Simulation summary

r2SCAN meta-GGA gives YbZnSn (P6_3mc, no. 186) a volume per atom of 22.8 Å^3/atom. When it is measured, the volume is 23.32 Å³/atom (diffraction). r2SCAN meta-GGA gives MgPdSn (P4/nmm, no. 129) a volume per atom of 20.4 Å^3/atom. r²SCAN+rVV10 gives Cs2S2O5 (C2/c) a volume per atom of 21.6 Å^3/atom. optB86b-vdW gives Mg2In2S5 (P-3m1, no. 164) a volume per atom of 22.4 Å^3/atom. r2SCAN meta-GGA predicts that BaAu5 (P6/mmm, no. 191) has a volume per atom of 22.2 Å^3/atom. As measured, it has a volume of 21.23 Å³/atom (diffraction). r2SCAN meta-GGA predicts that CaCu4Zn2 (I4/mmm) has a volume per atom of 14.6 Å^3/atom. r2SCAN meta-GGA gives MgIr4Al3 (P4/mmm, no. 123) a volume per atom of 13.7 Å^3/atom. DFT (PBE) gives YScFe4 (F-43m, no. 216) a volume per atom of 15.0 Å^3/atom. r²SCAN+rVV10 predicts that SrZnAsF (P4/nmm) has a volume per atom of 18.8 Å^3/atom. r²SCAN+rVV10 gives YH2Br (R-3m, no. 166) a volume per atom of 15.6 Å^3/atom. r2SCAN meta-GGA gives TaRu3C (Pm-3m, no. 221) a volume per atom of 13.1 Å^3/atom. r²SCAN+rVV10 gives Cs2HgI4 (P21/m) a volume per atom of 47.2 Å^3/atom. Measurements on Cs2HgI4 (P21) find a volume of 50.80 Å³/atom (diffraction). r2SCAN meta-GGA predicts that Sr2ZnWN4 (P2_1/m, no. 11) has a volume per atom of 14.9 Å^3/atom. r2SCAN meta-GGA gives NaHfF5 (C2/c, no. 15) a volume per atom of 16.4 Å^3/atom. r2SCAN meta-GGA predicts that LiH2Cl3 (C2/c, no. 15) has a volume per atom of 17.7 Å^3/atom. r2SCAN meta-GGA predicts that K3Li2Au (P4/nmm, no. 129) (no spin) has a volume per atom of 45.8 Å^3/atom.